{"formula": "WMo2TaN4", "sg": "P-6m2, no. 187", "case": "V_{N}^0 (next to 3 Mo and 3 Ta), calculated in a cell of 32 atoms", "xc": "DFT-r2SCAN", "mean outward shift of the defect site's first shell of neighbours [Å]": 0.012, "largest shift of a host atom [Å]": 0.064}
{"formula": "GeSi5 (100)", "sg": "I-4m2, no. 119", "case": "5.9-Å-thick slab passivated with hydrogen", "xc": "DFT-PBE", "distance between the film's outermost nuclei other than H [Å]": 3.905, "shortest distance between two atoms other than H [Å]": 2.358}
{"formula": "Zn5S4Se", "sg": "I-4, no. 82", "case": "Al_{Zn} (next to 4 S), sublattice concentration 1/15", "xc": "DFT-r2SCAN", "remark": "doubtful: it includes the strain energy of another functional's geometry", "substitution energy [eV]": 1.40}
{"formula": "LaPt2GeSi", "case": "(010) thin film, t_film ≈ 11 Å, surface ∥ parent {100}_tet, Sc replacing the outermost La", "xc": "DFT-PBEsol", "mean distance to the nearest neighbour [Å]": 2.537, "height between the outermost atoms [Å]": 9.235, "distance from a replaced site to the nearest atom of the rest of the film [Å]": 2.779}
{"formula": "SnGeSe4", "sg": "P-3m1", "case": "neutral Sn-on-Se antisite (next to 3 Sn), 24-atom cell, from the pure elements", "xc": "PET-MAD-S 1.6 (machine-learned potential)", "remark": "doubtful: it includes the strain energy of another functional's geometry", "formation energy [eV]": 0.80}
{"formula": "In2PBi", "sg": "R3m", "case": "(11-20) surface, 4.4 Å film", "xc": "DFT-PBEsol", "mean distance to the nearest neighbour [Å]": 2.592, "distance between the film's outermost nuclei [Å]": 3.326, "shortest distance between two atoms [Å]": 2.494}
{"formula": "CdHgSeTe (11-20)", "sg": "P3m1, no. 156", "case": "4.5 Å thin film", "xc": "PBEsol+D3(BJ)", "ionization energy [eV]": 5.52}
{"formula": "Al2Se3", "sg": "R3", "experimental value": "Al2Se3 (α): band gap 3.1 eV", "xc": "PBE0@PBE", "calculated widest gap near the Fermi level [eV]": 2.732, "calculated gap between filled and empty levels [eV]": 2.732}
{"formula": "Pt3Au2Cu (100)", "sg": "C2/m, no. 12", "case": "8.6 Å thin film", "xc": "DFT-PBE", "mean distance to the nearest neighbour [Å]": 2.699, "distance between the film's outermost nuclei [Å]": 7.274, "shortest distance between two atoms [Å]": 2.669}
{"formula": "La3YAs4", "sg": "I4/mmm, no. 139", "case": "Sc_{Y}, sublattice concentration 1/4", "xc": "MACE-MPA-0 (machine-learned potential)", "substitution energy [eV]": 0.92}
{"formula": "CdZnS2", "sg": "P3m1", "case": "(11-20) surface, 3.9 Å film", "xc": "DFT-PBEsol", "electron affinity [eV]": 3.57}
{"formula": "Fe2PtNi", "sg": "Pmmm", "case": "(110) surface, 8.5 Å film", "xc": "DFT-PBEsol", "mean distance to the nearest neighbour [Å]": 2.470, "distance between the film's outermost nuclei [Å]": 6.391, "shortest distance between two atoms [Å]": 2.420}
{"formula": "MnCo3 (110)", "sg": "Pmmm, no. 47", "case": "6.1 Å thin film", "xc": "vdW-DF", "density of states within about 0.2 eV of the Fermi level [states/eV per atom]": 1.226, "spin polarisation near the Fermi level [%]": -36.14, "largest spin moment on one atom [μB]": 3.784}
{"formula": "TiMoN2", "sg": "P3m1, no. 156", "xc": "WC", "spin polarisation near the Fermi level [%]": -2.42}
{"formula": "SiGeO4", "sg": "I41md", "xc": "DFT-PBEsol", "static dielectric constant": 12.7}
{"formula": "Li4Cd2SnGeS8", "sg": "Pm, no. 6", "xc": "PET-OMAD-S (machine-learned potential)", "volume [Å³ per atom]": 21.6}
{"formula": "LuYO2F2", "sg": "R3m", "xc": "DFT-PBEsol", "lattice constant a [Å]": 3.742, "lattice constant c [Å]": 18.68}
{"formula": "Ni2CuSn (100)", "sg": "Ama2, no. 40", "case": "8.5 Å thin film", "xc": "DFT-PBE", "work function [eV]": 4.66}
{"formula": "α-AgF2", "sg": "Pbca", "experimental value": "volume 13.80 Å³/atom (diffraction)", "xc": "PBE+D3", "volume [Å³ per atom]": 14.1}
{"formula": "EuGe2-type calcium disilicide", "experimental value": "CaSi2 (R-3m): formation enthalpy -151.04 kJ/mol", "xc": "DFT (LDA)", "remark": "doubtful: it includes the strain energy of another functional's geometry", "formation energy [eV per atom]": -0.40}
{"formula": "W3Au", "sg": "Fm-3m, no. 225", "xc": "DFT-r2SCAN", "remark": "doubtful", "density [g/cm³]": 19.00}
{"formula": "LiBeBO3 (010)", "sg": "P-1, no. 2", "case": "11.9 Å thin film", "xc": "DFT-PBEsol", "electron affinity [eV]": 1.50}
{"formula": "Sn2SiGe3", "sg": "Imm2", "case": "(100) surface, 8.3 Å film, hydrogen-capped", "xc": "DFT-PBEsol", "ionization energy [eV]": 4.39}
{"formula": "HfSeTe", "sg": "P2/m, no. 10", "case": "two-dimensional crystal, 2 monolayers", "xc": "PBE+D3(BJ)", "work function [eV]": 4.88}
{"formula": "zinc tungsten oxide", "sg": "F-43m, no. 216", "case": "vanadium atom occupying a tungsten lattice site, 12.5% V doping", "xc": "DFT-PBEsol", "lattice constant a [Å]": 8.496, "mean distance from the doped site to its 4 nearest neighbours [Å]": 1.704, "change in volume per atom [%]": -0.973}
{"formula": "layered lithium cobalt dioxide", "sg": "R-3m, no. 166", "case": "V_{Li}^0, calculated in a cell of 28 atoms", "xc": "DFT-PBE", "net spin moment of the cell [μB]": 1.002, "largest spin moment on one atom [μB]": 0.125}
{"formula": "Ge5SiN8", "sg": "F-43m, no. 216", "case": "V_{Ge}^0 (4-fold site), calculated in a cell of 28 atoms", "xc": "HSE06@PBE", "calculated widest gap near the Fermi level [eV]": 1.486, "calculated gap between filled and empty levels [eV]": 0.897}
{"formula": "HgLiTe (100)", "sg": "Pnma, no. 62", "case": "15.7 Å thin film", "xc": "DFT-PBEsol", "remark": "doubtful: the cells may differ in a second way, such as a distortion that only some of them made, so their differences needn't come from the stated change", "work function [eV]": 4.84}
{"formula": "InGaN2", "sg": "Pmc21, no. 26", "case": "V_{In}^0, 32-atom cell, chemical potentials of the pure elements", "xc": "DFT-PBE", "remark": "doubtful: it includes the strain energy of another functional's geometry", "formation energy [eV]": 5.86}
{"formula": "SnP2S6", "sg": "R3, no. 146", "case": "two-dimensional crystal, 2 monolayers", "xc": "PET-OMat-S+D3(BJ) (machine-learned potential)", "cleavage energy [J/m²]": 0.29}
{"formula": "YScIn2N4 (010)", "sg": "C2/m, no. 12", "case": "8.4 Å thin film", "xc": "PET-OMAD-S (machine-learned potential)", "surface energy [J/m²]": 2.06}
{"formula": "burnt lime", "sg": "I4/mmm, no. 139", "case": "Li_{i}^0, biaxially strained by +3% in the (001) plane, cell of 32 atoms", "xc": "DFT-PBE", "remark": "doubtful", "net spin moment of the cell [μB]": 0.157, "largest spin moment on one atom [μB]": 0.004}